Calculated properties

At the PBE+D3(BJ) level, AlB5N3P3 [Amm2, orthorhombic] (remark: without LO-TO splitting) shows a highest phonon wavenumber at q = 0 (without LO–TO splitting) of 1571 cm^-1. According to PET-OMAD-S (machine-learned potential), a 2D form of MoReS4 (biaxially strained in plane by +2%) (remark: without LO-TO splitting) has a highest phonon wavenumber at q = 0 (without LO–TO splitting) of 404 cm^-1. At the optB88-vdW level, ordered Ba0.5Sr0.5ZrO3 [Fm-3m, cubic] (remark: without LO-TO splitting) shows a highest phonon wavenumber at q = 0 (without LO–TO splitting) of 812 cm^-1. According to DFT (PBEsol), Sc3InAl2N6 [Cm, monoclinic] (remark: without LO-TO splitting) has a highest phonon wavenumber at q = 0 (without LO–TO splitting) of 701 cm^-1. At the PET-OMat-S+D3(BJ) (machine-learned potential) level, a 2D form of ordered HfS1.5Se0.5 (remark: without LO-TO splitting) shows a highest phonon wavenumber at q = 0 (without LO–TO splitting) of 317 cm^-1. Experiment gives unstrained AlSb (F-43m) a highest zone-centre phonon of 319 cm⁻¹ (infrared reststrahlen reflectivity). At the DFT (r2SCAN) level, zinc-blende aluminum antimonide (-2.4% strain along [110], no Poisson relaxation) (remark: without LO-TO splitting) shows a highest phonon wavenumber at q = 0 (without LO–TO splitting) of 324 cm^-1. At the DFT (PBEsol) level, Cs2RbI3 [I4/mmm, tetragonal] (+3% strain along [001], no Poisson relaxation) (remark: without LO-TO splitting) shows a highest phonon wavenumber at q = 0 (without LO–TO splitting) of 70 cm^-1. According to DFT (LDA), half-Heusler LiAlGe (remark: without LO-TO splitting) has a highest phonon wavenumber at q = 0 (without LO–TO splitting) of 340 cm^-1. According to PET-OMat-S (machine-learned potential), ZrC [Fm-3m] (on the lattice of TaC) (remark: without LO-TO splitting) has a highest phonon wavenumber at q = 0 (without LO–TO splitting) of 525 cm^-1. According to SevenNet-0 (machine-learned potential), ordered W0.5Mo0.5N [P-3m1, trigonal] (remark: without LO-TO splitting) has a highest phonon wavenumber at q = 0 (without LO–TO splitting) of 716 cm^-1. According to PET-OMat-S (machine-learned potential), CaBiI [Fmmm, orthorhombic] (remark: without LO-TO splitting) has a highest phonon wavenumber at q = 0 (without LO–TO splitting) of 186 cm^-1. According to PBE+D3(BJ), ordered GaTe0.5Se0.25S0.25 [P3m1, trigonal] (+2.4% biaxial (0001) strain at constant perpendicular cell length) (remark: without LO-TO splitting) has a highest phonon wavenumber at q = 0 (without LO–TO splitting) of 285 cm^-1. At the DFT (r2SCAN) level, lead bromide (PbBr2) [P4_2/mnm, tetragonal] (remark: without LO-TO splitting) shows a highest phonon wavenumber at q = 0 (without LO–TO splitting) of 150 cm^-1. At the DFT (PBE) level, Ba2SbI [P4/mmm, tetragonal] (remark: without LO-TO splitting) shows a highest phonon wavenumber at q = 0 (without LO–TO splitting) of 108 cm^-1. According to WC, W2MoSe9 [Cmmm, orthorhombic] (remark: without LO-TO splitting) has a highest phonon wavenumber at q = 0 (without LO–TO splitting) of 267 cm^-1. At the PET-MAD-S 1.6 (machine-learned potential) level, barium zirconium sulfide (BaZrS3) [P6_3/mmc, hexagonal] (remark: without LO-TO splitting) shows a highest phonon wavenumber at q = 0 (without LO–TO splitting) of 374 cm^-1. According to PET-OMAD-S (machine-learned potential), B2 W0.5Mo0.5 [Pm-3m, cubic] (-4.5% [111] uniaxial strain) (remark: without LO-TO splitting) has a highest phonon wavenumber at q = 0 (without LO–TO splitting) of 213 cm^-1. At the PBE+D3(BJ) level, Al2NP [P-6m2, hexagonal] (remark: without LO-TO splitting) shows a highest phonon wavenumber at q = 0 (without LO–TO splitting) of 742 cm^-1. At the DFT (PBE) level, matlockite-type BaFCl [P4/nmm] (remark: without LO-TO splitting) shows a highest phonon wavenumber at q = 0 (without LO–TO splitting) of 270 cm^-1. At the SevenNet-l3i5 (machine-learned potential) level, AlB2-type NbB2 [P6/mmm] (-2% uniaxial strain along [0001]) (remark: without LO-TO splitting) shows a highest phonon wavenumber at q = 0 (without LO–TO splitting) of 780 cm^-1. Experiment gives Cu2O (Pn-3m) a highest zone-centre phonon of 605 cm⁻¹ (cuprite, single crystal, infrared reflectance with Kramers-Kronig transformation). At the DFT (PBE) level, Cu2O [Pn-3m] (remark: without LO-TO splitting) shows a highest phonon wavenumber at q = 0 (without LO–TO splitting) of 615 cm^-1. At the PET-OMat-S (machine-learned potential) level, CoPtMnNi [P4mm] (remark: doubtful: it relaxed to a cell whose proportions differ from the given one's by over 8%; without LO-TO splitting) shows a highest phonon wavenumber at q = 0 (without LO–TO splitting) of 264 cm^-1. According to MACE-MPA-0 (machine-learned potential), Y2InGaS6 [P-6m2] (remark: without LO-TO splitting) has a highest phonon wavenumber at q = 0 (without LO–TO splitting) of 343 cm^-1. At the GFN1-xTB (tight binding) level, Sn2Si5 [Imma, orthorhombic] (remark: doubtful: it relaxed to a cell whose proportions differ from the given one's by over 8%; without LO-TO splitting) shows a highest phonon wavenumber at q = 0 (without LO–TO splitting) of 455 cm^-1.